S at the Se position in In3Se4 (P-43m) (1 in 16) was studied in r2SCAN, where its DOS near E_F (about ±0.4 eV) equals 0.340 states/eV per atom. Sb at the Sn position in SnZnCrSe4 (Imma) (1 in 4) was studied in r2SCAN, where its DOS near E_F (about ±0.4 eV) equals 0.322 states/eV per atom, its spin polarization P close to the Fermi level equals 35.44 %, its net magnetic moment of the simulation cell (spin only) equals 12.1 μ_B and its largest local magnetic moment (spin contribution) equals 3.222 μ_B. Within PBEsol, a neutral vacant Te site in Sr4SbTe3 (Pm-3m) (32-atom cell) is found to have a DOS near E_F (about ±0.4 eV) of 0.423 states/eV per atom. YAuBi2 (P4/mmm) was studied in HSE06, where its DOS near E_F (about ±0.4 eV) equals 0.404 states/eV per atom. Within BEEF-vdW, Sr at the Ba position in Ba2IrPt3Ge4 (P-4m2) (1 in 8) is found to have a DOS near E_F (about ±0.4 eV) of 0.565 states/eV per atom. LuScNi2Ga4 (Amm2) was studied in PBEsol, where its DOS near E_F (about ±0.4 eV) equals 0.410 states/eV per atom, its modulus of rigidity (Hill average) equals 66.38 GPa, its VRH Young's modulus equals 167.4 GPa, its maximum phonon frequency at Γ (simulation cell) equals 251.7 cm-1, its ΔH_mix relative to ScNiGa2 (Cmcm) and LuNiGa2 (Cmcm) equals 2.657 meV/atom and its ν_H equals 0.261. Nb8V2Mo (C2/m) was studied in PBEsol, where its DOS near E_F (about ±0.4 eV) equals 1.279 states/eV per atom, its modulus of rigidity (Hill average) equals 40.33 GPa, its VRH Young's modulus equals 113.0 GPa, its ν_H equals 0.401, its aggregate compressional wave velocity V_P equals 5.321 km/s and its S-wave velocity of the polycrystalline material equals 2.164 km/s. CaFeO3 (Pnma) was studied in r2SCAN+rVV10, where its DOS near E_F (about ±0.4 eV) equals 0.175 states/eV per atom, its spin polarization P close to the Fermi level equals 3.86 % and its largest local magnetic moment (spin contribution) equals 3.246 μ_B. Experimentally, it has an ordered moment of 3.5 μB (for Fe, the larger of two Fe moments, in a spiral model, at 15 K, by neutron diffraction, on a powder). Within LDA, Pt at the Rh position (next to 6 Rh and 6 Ru) in Ru7Rh2Ni (P3m1) (25% Pt) is found to have a DOS near E_F (about ±0.4 eV) of 1.043 states/eV per atom. S substituting for N (next to 1 Mo and 5 Sc) in Sc3MoN4 (P2/c) (1 in 16) was studied in HSE06, where its DOS near E_F (about ±0.4 eV) equals 0.118 states/eV per atom. N substituting for C in Cr23C6 (Fm-3m) (1 in 6) was studied in SCAN, where its DOS near E_F (about ±0.4 eV) equals 0.795 states/eV per atom. Within r2SCAN+D3(BJ), TaWS2Te2 (P3m1) (remark: doubtful: the average over energy may be far from the value at the Fermi level itself, and can even change the other way) is found to have a DOS near E_F (about ±0.4 eV) of 0.474 states/eV per atom. Within PBEsol, a neutral vacant O site in Li3BaTa4O12 (Im-3) (40-atom cell) is found to have a DOS near E_F (about ±0.4 eV) of 0.177 states/eV per atom. Within BEEF-vdW, a neutral La vacancy in LaCr2Si2C (P4/mmm) (24-atom cell) is found to have a DOS near E_F (about ±0.4 eV) of 0.613 states/eV per atom, a spin polarization P close to the Fermi level of -1.30 %, a net magnetic moment of the simulation cell (spin only) of 7.31 μ_B and a largest local magnetic moment (spin contribution) of 1.091 μ_B. Within LDA, Au at the Pd position in Sc3Pd2Ni (P4/mmm) (1 in 8) is found to have a DOS near E_F (about ±0.4 eV) of 0.742 states/eV per atom. Within PBEsol, La at the Sr position in Sr2Cu3InSn4 (C222) (1 in 6) is found to have a DOS near E_F (about ±0.4 eV) of 0.311 states/eV per atom. Ir3Rh5Co8 (P3m1) was studied in vdW-DF-C09, where its DOS near E_F (about ±0.4 eV) equals 1.230 states/eV per atom, its spin polarization P close to the Fermi level equals -18.63 % and its largest local magnetic moment (spin contribution) equals 1.700 μ_B. Within r2SCAN, neutral Ni on the La site in La2PdNi3Ga4 (P-4m2) (30-atom cell) is found to have a DOS near E_F (about ±0.4 eV) of 0.646 states/eV per atom. ZrTe (P-6m2) was studied in PBEsol, where its DOS near E_F (about ±0.4 eV) equals 0.264 states/eV per atom. Mg2Cu3Si (P6_3/mmc) was studied in HSE06, where its DOS near E_F (about ±0.4 eV) equals 0.177 states/eV per atom. Within GFN1-xTB (tight binding), P substituting for Ge (site 7 of 7) in Ge7Si5C2 (R3m) (4.76% P) is found to have a DOS near E_F (about ±0.4 eV) of 0.161 states/eV per atom. Within MS-PBEl, a neutral Ba vacancy in Ba2Ag4Bi3Sb (P-4m2) (30-atom cell) is found to have a DOS near E_F (about ±0.4 eV) of 0.404 states/eV per atom. delafossite PdCoO2 (R-3m) was studied in LDA, where its DOS near E_F (about ±0.4 eV) equals 0.457 states/eV per atom. Within HSEsol, Co4Pt3Pd (P4/mmm) (remark: doubtful: it relaxed to a cell whose proportions differ from the given one's by over 8%) is found to have a DOS near E_F (about ±0.4 eV) of 0.325 states/eV per atom, a spin polarization P close to the Fermi level of -38.62 % and a largest local magnetic moment (spin contribution) of 2.449 μ_B.